First-principles data

At the DFT (r2SCAN) level, AgF₃ [C222₁] shows a calculated energy gap of 0.20 eV.

At the DFT (r2SCAN) level, SmCuS2 [P21/c] shows an average volume per atom of 19.4 Å^3/atom. Measurements on it find a volume of 19.29 Å³/atom (diffraction).

At the DFT (PBEsol) level, Be₃Ni₅ [P4/mmm] shows a calculated energy gap of 0.00 eV.

At the DFT (r2SCAN) level, alpha-Zn₂BaP₂ shows a position of the strongest infrared absorption line of 237 cm-1, a band strength A of the most intense infrared absorption of 741 km/mol per formula unit, a ΣI_IR/V (all modes) of 23.36 km/mol per Å³, an IR intensity ratio I_max/ΣI of 30 % and a frequency of the highest optical mode at q = 0 neglecting LO–TO splitting of 324 cm-1.

According to r²SCANh, HgBaO₂ [R3̄m] has an average volume per atom of 23.7 Å^3/atom. In experiments on HgBaO2 (P6322), the volume is 20.59 Å³/atom (diffraction).

At the rev-vdW-DF2 level, ThSe3 [P21/m] shows a net magnetic moment μ of 0.00 Bohr magnetons per atom.

According to r²SCAN+rVV10, TcF₄ [Cmce] has an E_f of -2.34 eV atom⁻¹.

According to r²SCAN+U, ReVBr₂Cl₄ [Cm] has an average volume per atom of 27.5 Å^3/atom.